DFT results

Q: What does PET-OMat-S (machine-learned potential) give for BaYAgCuO₅ (space group P4mm)?
A: The mean atomic volume is 14.0 Å³ per atom.

Q: What does PBE give for Te (space group C2/m)?
A: The mean atomic volume is 33.0 Å³ per atom.
Measurements on Te (P3121) find a volume of 34.00 Å³/atom (diffraction).

Task: estimate the PBEsol result for Hf₂ZrSi₃O₁₂ (space group P1).
Answer: mean atomic volume 16.6 Å³ per atom

Task: estimate the optB88-vdW result for rock-salt NbC.
Answer: mean atomic volume 11.3 Å³ per atom
In the lab, NbC (Fm-3m) shows a volume of 11.16 Å³/atom (diffraction).